At the PBE0 level, the neutral P_Na defect in tetragonal TlNa2PS4 [I-42m] (32-atom cell) shows a computed widest gap near the Fermi level of 3.048 eV and a computed gap between filled and empty levels of 3.048 eV.
At the SCAN level, rhombohedral ordered PbHf0.5Zr0.5O3 [R-3] shows an onset of strong absorption (10 per μm) of 3.590 eV, a reflectance at 589 nm of 19.18 %, a refractive index at 589 nm of 2.558, an extinction coefficient at 589 nm of 0.000, a refractive index at 193 nm of 2.512 and an extinction coefficient at 193 nm of 1.952.
According to DFT-HSE06, the trigonal ordered Mg0.5Cd0.5S0.75Te0.25 (11-20) surface [P3m1] (6.3 Å film) has an electron affinity of 3.22 eV.
According to PET-OMat-S (machine-learned potential), the neutral Va_Ag defect (next to 6 Ag and 6 Pd) in orthorhombic Ag5Pd7 [Pmm2] (36-atom cell, Pd-rich) has a formation energy of 1.00 eV.
At the DFT-r2SCAN level, the neutral Va_O defect in cubic RuNbK2O6 [Fm-3m] (30-atom cell) shows a mean outward shift of the defect site's first shell of neighbours of 0.124 Å and a largest shift of a host atom of 0.168 Å.
At the DFT (LDA) level, the (001) surface of Cr4Ni [Fmmm] (9.9 Å film) (remark: doubtful: it includes the strain energy of another functional's geometry) shows a surface energy of 3.77 J/m².
At the DFT-HSE06 level, the O_F defect (site 3 of 3) in monoclinic GaSrF5 [C2/c] (1 in 20) shows a computed gap between filled and empty levels of 3.841 eV, a net spin moment of the cell of 1 μB and a largest spin moment on one atom of 0.832 μB.
At the DFT-r2SCAN level, tetragonal Y4N3 [I4/mmm] shows a volume of 17.0 Å³ per atom.
According to r²SCAN+rVV10, a 2D sheet of rhombohedral magnesium iodide (MgI2) [R-3m] (1 layer) has a computed band gap of 4.24 eV.
According to DFT-PBEsol, Nb substituting for Cu in stannite Cu2CdSnSe4 [I-42m] (1 in 8) (remark: doubtful: the moment doesn't fit the electron count, so bands are partly filled on this k-mesh) has a computed gap between filled and empty levels of 0.000 eV.
According to r²SCAN+D3(BJ)-ATM+SOC, the hexagonal Ga3AuLa3Ge2 (10-10) surface [P-62m] (6.3 Å film) (remark: doubtful: it includes the strain energy of another functional's geometry) has a surface energy of 0.95 J/m².
At the PET-OMAD-S (machine-learned potential) level, the (11-20) surface of Ag3Al [R-3m] (4.3 Å film) shows a surface energy of 1.23 J/m².
According to DFT (LDA), the Mg_Zn defect (site 1 of 2) in monoclinic SnZn6Ag6 [C2/m] (1 in 12) has a density of states within about 0.4 eV of the Fermi level of 0.265 states/eV per atom.
According to DFT-r2SCAN, the neutral Va_Ni defect in trigonal CuNiRu [P3m1] (27-atom cell, from the pure elements) has a formation energy of 1.71 eV.
At the DFT-r2SCAN level, a (100) film of CuNb2O6 (about 11 Å thick (on the ordered crystal's own axes), with S for the outermost O) (remark: doubtful) shows an electron affinity of 6.01 eV.
According to DFT-r2SCAN, the (001) surface of Ti5Co6Ni [Immm] (17.8 Å film) has a work function of 4.45 eV.
At the DFT-r2SCAN level, the monoclinic V2Hf2C3 (001) surface [C2/m] (10.0 Å film) (remark: doubtful) shows a work function of 3.92 eV.
At the HISS level, the orthorhombic GaAuCa2 (010) surface [Amm2] (6.1 Å film) shows a density of states within about 0.2 eV of the Fermi level of 0.671 states/eV per atom.
At the DFT-r2SCAN level, the monoclinic Sn2Au3Pd4 (001) surface [C2/m] (8.4 Å film) shows a mean distance to the nearest neighbour of 2.777 Å, a distance between the film's outermost nuclei of 7.175 Å and a shortest distance between two atoms of 2.770 Å.
When NbTaHf (alloy, Im-3m) is measured, the Debye temperature is 189 K (calorimetric, relaxation calorimetry). At the PET-OMAD-S (machine-learned potential) level, trigonal NbTaHf [P3m1] shows an elastic constant C44 of 36.53 GPa, a Poisson's ratio (Hill average) of 0.395, a longitudinal speed of sound in a polycrystal of 3.599 km/s, a transverse speed of sound in a polycrystal of 1.498 km/s and an elastic Debye temperature of 190.0 K.
According to r²SCAN+SOC, the Ag_Au defect in hexagonal CuAuBa [P-6m2] (1 in 8) (remark: doubtful) has a density of states within about 0.4 eV of the Fermi level of 0.398 states/eV per atom.
At the DFT-r2SCAN level, YRuGa [P-6m2] shows a lattice constant a of 4.330 Å and a lattice constant c of 3.602 Å.
According to DFT-r2SCAN, the orthorhombic Ga2Zn2Au7 (010) surface [Imm2] (12.4 Å film) (remark: doubtful) has a density of states within about 0.2 eV of the Fermi level of 0.238 states/eV per atom.
According to DFT-PBEsol, the orthorhombic NiFe4Mn (010) surface [Amm2] (4.2 Å film) (remark: doubtful) has a work function of 4.10 eV.